r2SCAN+rVV10 predicts that C10H8CdCl2I2N2 in P21/c has a volume of 14.8 Å³/atom.

DFT (r2SCAN) predicts that cubic BaF<sub>2</sub> has a volume of 19.8 Å³/atom. As measured, BaF2 (Fm-3m) has a volume of 19.86 Å³/atom (diffraction).

r2SCAN+U predicts that MnSnO<sub>3</sub> in C2/c has a volume of 13.2 Å³/atom. Measurements on MnSnO3 (R-3) find a volume of 12.02 Å³/atom (diffraction).

DFT (r2SCAN) predicts that Li<sub>2</sub>AgGe in R-3m has a volume of 15.2 Å³/atom. In the lab, Li2AgGe (R-3m) shows a volume of 15.20 Å³/atom (150 K, diffraction).

DFT (r2SCAN) gives Li7Cu2N3 in R-3m a volume of 10.7 Å³/atom.

r2SCAN+rVV10 gives spinel CdIn<sub>2</sub>Se<sub>4</sub> a volume of 26.4 Å³/atom.

DFT (r2SCAN) gives Pd5SnSb in P4/mmm a volume of 17.4 Å³/atom.

DFT (r2SCAN) predicts that NiSnGe in F-43m has a volume of 17.7 Å³/atom.